First-principles data

## In3AlPAs3 (P3m1, no. 156)
CHGNet 0.3.0 (machine-learned potential) results
V/N: 27 Å^3/atom

## cubic ZnS, -2.4% biaxial strain parallel to (001)
PBE results
V/N: 20 Å^3/atom
observed: unstrained ZnS (F-43m): volume 20.51 Å³/atom (diffraction)

## AlB3N4 (Imm2, no. 44), at p = 1.5 GPa
PBE+D3(BJ) results
V/N: 9 Å^3/atom

## Cd2Zn2S3Se (P3m1), +3.6% uniaxial strain along [1-100]
PET-OMat-S (machine-learned potential) results
V/N: 24 Å^3/atom

## ZrTiSe4 (I-4m2, no. 119)
PW91 results
V/N: 25 Å^3/atom
observed: ZrTiSe4 (P2/m): volume 23.13 Å³/atom (diffraction)

## WMo (Pmmm, no. 47), -1.5% biaxial strain parallel to (100)
EAM (force field) results
V/N: 16 Å^3/atom

## MgCd2ZnO4 (P3m1), -1.5% biaxial strain in the (11-20) plane
PBE results
V/N: 14 Å^3/atom

## CsNaBeF4 (P63, no. 173)
PBEsol results
V/N: 18 Å^3/atom

## WGeSi (Pm, no. 6), +1% biaxial strain parallel to (001)
PET-OMAD-S (machine-learned potential) results
V/N: 14 Å^3/atom

## GeSi3 (P21/m, no. 11)
PBE results
V/N: 21 Å^3/atom

## AgAuTe (Cmcm, no. 63)
PBEsol results
V/N: 25 Å^3/atom

## gamma-Si3N4 (Fd-3m)
CHGNet 0.3.0 (machine-learned potential) results
V/N: 8 Å^3/atom
observed: Si3N4 (P63/m): volume 10.39 Å³/atom (150 K, diffraction)

## VI2 (P-3m1, no. 164)
PBE+D3(BJ) results
V/N: 31 Å^3/atom

## tetragonal BaNi2As2 (I4/mmm)
PBEsol results
V/N: 19 Å^3/atom

## Zr3Nb2Al3 (P63/mcm, no. 193)
PBEsol results
V/N: 19 Å^3/atom

## BiSn (Fm-3m)
RPBE results
V/N: 33 Å^3/atom